RbAgRe2O8 (C2/m) / hybrid DFT (HSE06) / computed least direct gap: 4.25 eV / computed band gap with spin-orbit coupling: 4.16 eV / computed least direct gap with spin-orbit coupling: 4.19 eV
CsTbMgTe$_{3}$ (Cmcm) / hybrid DFT (HSE06) (remark: 4f levels left out) / computed least direct gap: 2.47 eV / computed band gap with spin-orbit coupling: 2.09 eV / computed least direct gap with spin-orbit coupling: 2.21 eV
Ca$_{11}$Si$_{4}$O$_{18}$S (I4/mmm) / hybrid DFT (HSE06) / computed least direct gap: 5.03 eV / computed band gap with spin-orbit coupling: 5.03 eV
Ag2Se2O7 (P21/c) / hybrid DFT (HSE06) / computed least direct gap: 2.26 eV / computed band gap with spin-orbit coupling: 1.95 eV
SrHI$_{2}$ (C2/m) / hybrid DFT (HSE06) / computed least direct gap: 5.08 eV / computed band gap with spin-orbit coupling: 4.58 eV / computed least direct gap with spin-orbit coupling: 4.82 eV
BaAgScSe$_{3}$ (Cmcm) / r2SCAN+rVV10 / computed least direct gap: 1.40 eV
Na$_{4}$PdP$_{2}$S$_{8}$ (P$\bar{1}$) / hybrid DFT (HSE06) / computed least direct gap: 2.77 eV / computed band gap with spin-orbit coupling: 2.74 eV
monoclinic double perovskite Sr$_{2}$CaMoO$_{6}$ / GW (G0W0@r2SCAN) / computed least direct gap: 4.29 eV / quasiparticle weight at valence top: 0.73 / quasiparticle weight at conduction bottom: 0.78 / computed band gap with spin-orbit coupling: 4.27 eV / computed least direct gap with spin-orbit coupling: 4.29 eV; vs experiment: optical gap 2.7 eV (at room temperature, from the onset of optical absorption)
NaInOSe (Pmc2$_{1}$) / hybrid DFT (HSE06) / computed least direct gap: 2.79 eV / computed band gap with spin-orbit coupling: 2.67 eV
yavapaiite-type BaGe(PO$_{4}$)$_{2}$ / GW (G0W0@r2SCAN) / computed least direct gap: 8.08 eV / quasiparticle weight at valence top: 0.81 / quasiparticle weight at conduction bottom: 0.85 / computed band gap with spin-orbit coupling: 7.99 eV / computed least direct gap with spin-orbit coupling: 8.08 eV
MoF$_{5}$ (molybdenum pentafluoride) (C2/c) / hybrid DFT (HSE06) / computed least direct gap: 1.95 eV
Mg(HSeO3)2·4H2O (C2/c) / hybrid DFT (HSE06) / computed least direct gap: 6.52 eV / computed band gap with spin-orbit coupling: 6.51 eV